DFT results

According to HSE06, Mn4Pt3Ni (space group #123) (fixed Mn4Co3Ni cell) has a calculated band gap of 0.0 eV.

According to GFN1-xTB (tight binding), ordered Sn0.5Si0.125Ge0.375 (space group #8) (uniaxial strain ε = +1% along [001]) has a lowest ω_opt(Γ) (< 0 if imaginary) of 31.37 cm^-1.

At the PBEsol level, ordered In0.5GaAl0.5NAs (space group #6) (at p = 6 GPa) shows a DOS near E_F (about ±0.2 eV) of 0.171 states/eV per atom.

According to PET-OMat-S (machine-learned potential), Hf2SnN (space group R3m) has an average volume per atom of 17 Å³ per atom.

At the PBEsol level, Ga2AlPAs2 (space group #119) (at p = 0.5 GPa) (remark: without LO-TO splitting) shows a highest optical phonon frequency at Γ of 390 cm^-1.

At the PBEsol level, Nb3WCN2 (space group #44) shows an average volume per atom of 12 Å³ per atom.

According to HSE06, MnSn4 (space group #229) has a magnetic moment per atom of 0.8 μ_B/atom.

At the LDA level, Ca3NBi (space group P63/mmc) shows a ΔE_f of -1.2 eV/atom.

At the LDA level, ordered Ba0.75Ca0.25Se (space group #123) shows a ΔE_f of -2.0 eV/atom.

According to LDA, SiP (space group #164) (ε_biax = +1% in the (0001) plane) has an average volume per atom of 19 Å³ per atom. In the lab, unstrained SiP (Cmc21) shows a volume of 20.64 Å³/atom (293 K, diffraction).

According to SevenNet-l3i5 (machine-learned potential), SrPt2Hg3 (space group #191) has an incompressibility of 78 GPa.

According to PET-OMat-S (machine-learned potential), CoSn2 (space group I4/mcm) (-1.2% uniaxial strain along [100]) has a lowest ω_opt(Γ) (< 0 if imaginary) of 97.18 cm^-1.

According to HSE03+SOC, Mo2Ru3Ag2Rh (space group Amm2) has a DOS near E_F (about ±0.2 eV) of 0.550 states/eV per atom.

At the LDA level, ordered GaP0.25Sb0.75 (space group #8) ((001) biaxial strain, ε_∥ = -2.4%, ε_⊥ = 0) shows a DOS near E_F (about ±0.2 eV) of 0.032 states/eV per atom.

At the LDA level, MoNiAl (space group P-6m2) shows an average volume per atom of 13 Å³ per atom.

At the HSE12s level, Rb2KAu3Bi2 (space group R-3m) shows an incompressibility of 16 GPa.

According to PBE0, AlInSbBi (space group #25) (ε_biax = -2.4% in the (010) plane) (remark: doubtful: the run may have ended in a false, metastable or unconverged electronic or spin state) has a calculated band gap of 0.3 eV.

According to GFN1-xTB (tight binding), Pb7ZnTe8 (space group #47) has an average volume per atom of 30 Å³ per atom.

At the SevenNet-l3i5 (machine-learned potential) level, Ru3Rh2Pt (space group #156) shows a lowest ω_opt(Γ) (< 0 if imaginary) of 48.06 cm^-1.

According to HSE06, SrNi2Si2N (space group I4/mmm) (+1% uniaxial strain along [100]) (remark: without LO-TO splitting) has a highest optical phonon frequency at Γ of 949 cm^-1.

According to LDA, TiNi2B2 (space group I4/mmm) has a DOS near E_F (about ±0.2 eV) of 0.577 states/eV per atom.

According to Stillinger-Weber (force field), HgCd3Te4 (space group Amm2) has a lowest ω_opt(Γ) (< 0 if imaginary) of 46.14 cm^-1.

At the PBEsol level, PbMgCd2TeSSe2 (space group #1) shows an incompressibility of 30 GPa.

At the HSE06 level, AgAcPb2Se4 (space group I4/mmm) shows a calculated E_g^dir of 1.122 eV.